Crystal  Symmetry  System  Method  Remark  Result  measured
monoclinic Ba1 Ca1 Ni1  P2_1/m  under uniaxial strain of +2% in the [100] direction  r²SCAN  without LO-TO splitting  top optical phonon 180 cm-1  -
hexagonal C1 Sn3  P6_3mc  -  HISS  -  calculated band gap 0.00 eV  -
InPO4  I41/amd  -  LDA  -  volume 10.7 Å³/atom  InPO4 (Cmcm): volume = 11.75 Å³/atom (diffraction)
tetragonal Al2 Ca1 Te4  P4/nbm  biaxial ε_∥ = +0.5%, (001) plane  ωB97X  -  calculated smallest direct gap 6.188 eV  -
Ga3Al2N4Sb  R3m  -  SevenNet-l3i5 (machine-learned potential)  -  volume 13.7 Å³/atom  -
hexagonal Br2 F1 La1  P6_3/mmc  -  HSE06+BSE  doubtful  binding energy of the lowest direct exciton 1.000 eV; energy of the lowest bright exciton 4.166 eV; refractive index at 589 nm with excitons 1.985  -
trigonal O6 Sn2 Ti1  P-31m  cell parameters taken from ZrSn2O6  vdW-DF3-opt1  without LO-TO splitting  top optical phonon 611 cm-1  -
tetragonal Cu1 Ga1 Zr4  I422  -  r²SCAN  -  density of states within about 0.2 eV of the Fermi level 0.928 states/eV per atom; Drude plasma energy (mean over directions) 2.486 eV; Drude plasma energy (in the basal plane) 2.308 eV; Drude plasma energy (along c) 2.807 eV; resistivity times mean free path, ρλ (mean over directions) 21.51 10⁻¹⁶ Ω m²; resistivity times mean free path, ρλ (in the basal plane) 21.61 10⁻¹⁶ Ω m²  -
tetragonal As1 Mg4 P2 Rb1  P4/mmm  under uniaxial strain of +1.2% in the [100] direction  PBEsol+D3(BJ)  without LO-TO splitting  top optical phonon 366 cm-1  -
orthorhombic Al1 Cu1 Ga1 Ti1  Pmmm  -  SCAN  -  calculated band gap 0.00 eV  -
Cs4Cu4Te3Se  Cm  -4.5% uniaxial strain along [100], other dimensions held  r²SCAN  -  lowest optical phonon at the zone centre (negative if imaginary) 14.75 cm⁻¹; mean electronic relative permittivity 4.372; long-wavelength refractive index (mean over directions) 2.091  -
NaAlAsH  P63mc  -  GGA-PBEsol  -  static permittivity 11.2  -